DFT results

Ta2WRu in P4/mmm, -3% uniaxial strain along [110] by PET-OMat-S (machine-learned potential) -> volume per atom 16 Å3/atom
Ti2N2O in Cmc21, -3% isotropic strain within the (100) plane by rSCAN -> volume per atom 16 Å3/atom
TaCrP8 in C2, -1% isotropic strain within the (001) plane by GGA-PBEsol -> volume per atom 15 Å3/atom
HfSn3Se8 in I-42m, +0.75% isotropic strain within the (001) plane by PET-OMAD-S (machine-learned potential) -> volume per atom 25 Å3/atom
InGa3AlPAs4 in Cm by r²SCAN -> volume per atom 23 Å3/atom
HfTiSi4 in Amm2 by PET-OMAD-S (machine-learned potential) -> volume per atom 15 Å3/atom
Hg2Zn2SeSTe2 in Pmm2 by Stillinger-Weber (force field) -> volume per atom 27 Å3/atom
Cs2SnBr3I3 in R3m, -2% isotropic strain within the (11-20) plane by PET-MAD-S 1.6 (machine-learned potential) -> volume per atom 40 Å3/atom
SnGeSi2O8 in P3 by rigid-ion Morse (force field) -> volume per atom 19 Å3/atom
InLiS in C2/m, at 4 GPa by PET-OMAD-S (machine-learned potential) -> volume per atom 21 Å3/atom
Mn2AlAs3 in P-6m2, at 9 GPa by MACE-MPA-0 (machine-learned potential) -> volume per atom 15 Å3/atom
Ta3VSe10 in Cm by GGA-PBEsol -> volume per atom 28 Å3/atom
SiO2 in Cc by PET-OMAD-S (machine-learned potential) -> volume per atom 15 Å3/atom; vs measured: volume = 14.74 Å³/atom (diffraction)
Zr3Al3C5 in P63/mmc, -4.5% isotropic strain within the (10-10) plane by GGA-PBEsol -> volume per atom 11 Å3/atom
In5P4As in I-4 by GGA-PBE -> volume per atom 27 Å3/atom
Y3ScSi6N8O6 in Cm, +0.5% [100] uniaxial strain by SevenNet-0 (machine-learned potential) -> volume per atom 12 Å3/atom
CaMgRb2F6 in Fm-3m, +1% uniaxial strain along [001] by GGA-PBE -> volume per atom 16 Å3/atom
AuAg2Cd in Fm-3m by r²SCAN -> volume per atom 18 Å3/atom
SnGe3Si2P8 in Pm by GGA-PBEsol -> volume per atom 22 Å3/atom
Cs2LiSbI6 in Fm-3m, at 1.5 GPa by PET-OMAD-S (machine-learned potential) -> volume per atom 38 Å3/atom
Cd3BiNAs2 in P-6m2 by r²SCAN -> volume per atom 26 Å3/atom
α-quartz GeO2 in P3221 by GGA-PBEsol -> volume per atom 14 Å3/atom; vs measured: volume = 13.54 Å³/atom (298 K, diffraction)
Ga2TeSe in P-6m2, P-6m2 order with 5% unlike pairs by PBE+D3(BJ) -> volume per atom 27 Å3/atom
LiNbO3 in C2/m, +1% [010] uniaxial strain by DFT-LDA -> volume per atom 12 Å3/atom; vs measured: unstrained LiNbO3 (R3c): volume = 10.63 Å³/atom (293 K, diffraction)
CuSbS2 in Pnma by GGA-PBEsol -> volume per atom 20 Å3/atom; vs measured: volume = 20.70 Å³/atom (diffraction)
Hf3MoSi4 in Pm by MACE-MPA-0 (machine-learned potential) -> volume per atom 16 Å3/atom
wurtzite SiGe by GGA-PBEsol -> volume per atom 21 Å3/atom
K2TaSbO6 in P4/mmm, under 4 GPa pressure by vdW-DF-cx -> volume per atom 13 Å3/atom
Al2AsSb in P-4m2 by SevenNet-0+D3(BJ) (machine-learned potential) -> volume per atom 26 Å3/atom
WSTe in P-3m1 by PBE+D3(BJ) -> volume per atom 21 Å3/atom
GaAl2As3 in P3m1, -0.8% [1-100] uniaxial strain by GGA-PBEsol -> volume per atom 23 Å3/atom
ScTiC2 in R-3m, -1% [0001] uniaxial strain by SevenNet-l3i5 (machine-learned potential) -> volume per atom 11 Å3/atom